1. ordered Sc0.25In0.25Al0.5N (R3m), sulfur replacing nitrogen (next to 3 Al and 3 In), 1 in 16: PBE calculated widest gap near the Fermi level 1.314 eV, calculated gap between filled and empty levels 0.000 eV
2. ordered Ga0.4Al0.6P0.6As0.4 (Cm), neutral arsenic-on-gallium antisite defect (next to 2 As and 2 P), 30-atom cell: HSE06@PBE calculated widest gap near the Fermi level 0.982 eV, calculated gap between filled and empty levels 0.750 eV
3. InGaS2 (P-6m2), neutral In vacancy, 32-atom cell: PBE+D3(BJ) (remark: doubtful: the moment doesn't fit the electron count, so bands are partly filled on this k-mesh) calculated widest gap near the Fermi level 0.553 eV, calculated gap between filled and empty levels 0.000 eV
4. Mg6ZnO7 (magnesium zinc oxide) (C2/m), neutral magnesium-site vacancy (site 3 of 3), 42-atom cell: HSE06 calculated widest gap near the Fermi level 4.529 eV, calculated gap between filled and empty levels 0.791 eV, net spin moment of the cell 2 μB, largest spin moment on one atom 0.395 μB
5. Sn3Si4Ge7 (I-4m2): r2SCAN calculated widest gap near the Fermi level 0.244 eV, calculated gap between filled and empty levels 0.244 eV
6. Ga4In3P5As2 (Cm), tin replacing indium (site 3 of 3), 11.1% Sn: rVV10 calculated widest gap near the Fermi level 0.227 eV, calculated gap between filled and empty levels 0.000 eV
7. θ-Al2O3 (C2/m): r2SCANh calculated widest gap near the Fermi level 6.173 eV, calculated gap between filled and empty levels 6.173 eV; vs measured: band gap 7.4 eV (θ)
8. ordered AlSe0.75S0.25 (P3m1), arsenic replacing sulfur, 1 in 4: HSE03 calculated widest gap near the Fermi level 1.057 eV, calculated gap between filled and empty levels 0.000 eV, largest spin moment on one atom 0.213 μB
9. ordered ZrGe0.5Si0.5O4 (I-4): PBEsol calculated widest gap near the Fermi level 4.039 eV, calculated gap between filled and empty levels 4.039 eV
10. KLiTe (potassium lithium telluride) (P4/nmm), neutral tellurium-site vacancy, under +1.5% of biaxial strain in the (001) plane, 24-atom cell: rSCAN calculated widest gap near the Fermi level 1.639 eV, calculated gap between filled and empty levels 1.003 eV
11. ordered CdS0.25Se0.25Te0.5 (R3m), neutral selenium-site vacancy, 32-atom cell: r2SCAN0 calculated widest gap near the Fermi level 1.900 eV, calculated gap between filled and empty levels 1.900 eV
12. GeSi2N4 (I-42d), neutral germanium-on-silicon antisite defect, 28-atom cell: r2SCAN calculated widest gap near the Fermi level 3.433 eV, calculated gap between filled and empty levels 3.433 eV
13. AlTlSSe (R3m), neutral sulfur-site vacancy, 28-atom cell: PBEsol calculated widest gap near the Fermi level 0.250 eV, calculated gap between filled and empty levels 0.000 eV
14. Zn4Cd2S3Te3 (Cm), neutral cadmium-site vacancy (next to 2 S and 2 Te), 36-atom cell: PBEsol calculated widest gap near the Fermi level 0.749 eV, calculated gap between filled and empty levels 0.749 eV
15. ordered In0.6Al0.4P0.4As0.6 (Cm), sulfur replacing arsenic (next to 3 Al and 1 In), 11.1% S: PBEsol calculated widest gap near the Fermi level 0.683 eV, calculated gap between filled and empty levels 0.000 eV
16. B6P5N (Cm), sulfur replacing phosphorus (site 3 of 3), 6.67% S: r2SCAN calculated widest gap near the Fermi level 1.353 eV, calculated gap between filled and empty levels 0.000 eV
17. spinel zinc indate (Fd-3m), neutral zinc-on-indium antisite defect, 28-atom cell: PBE calculated widest gap near the Fermi level 0.902 eV, calculated gap between filled and empty levels 0.000 eV
18. ordered W0.5Mo0.5Se2 (P-6m2), niobium replacing molybdenum, 1 in 4: PBE+D3(BJ) calculated widest gap near the Fermi level 0.680 eV, calculated gap between filled and empty levels 0.000 eV; vs measured: W0.5Mo0.5Se2 (monolayer, P63/mmc): optical gap 1.65 eV (monolayer, 12 K, photoluminescence)
19. alpha-lithium nitride, neutral lithium-site vacancy (2-fold site), 32-atom cell: r2SCAN calculated widest gap near the Fermi level 1.036 eV, calculated gap between filled and empty levels 0.273 eV; vs measured: undoped Li3N (P6/mmm): band gap 2.2 eV (300 K)
20. ScGaAl2N4 (Pm), Cd substituting for Ga, 1 in 4: PBEsol calculated widest gap near the Fermi level 2.757 eV, calculated gap between filled and empty levels 0.000 eV
21. barium zinc oxysulfide (Cmcm): HSE06@PBE calculated widest gap near the Fermi level 3.497 eV, calculated gap between filled and empty levels 3.497 eV; vs measured: band gap 3.9 eV (powder, diffuse reflectance)
22. CdZn2Te3 (cadmium zinc telluride) (P3m1), neutral cadmium-on-zinc antisite defect (site 1 of 2), 24-atom cell: PBEsol+D3(BJ)+U calculated widest gap near the Fermi level 0.904 eV, calculated gap between filled and empty levels 0.904 eV
23. scheelite SrWO4 (I41/a): PBEsol calculated widest gap near the Fermi level 4.342 eV, calculated gap between filled and empty levels 4.342 eV
24. ordered MoS1.25Se0.75 (P3m1): r2SCAN+rVV10 calculated widest gap near the Fermi level 0.494 eV, calculated gap between filled and empty levels 0.494 eV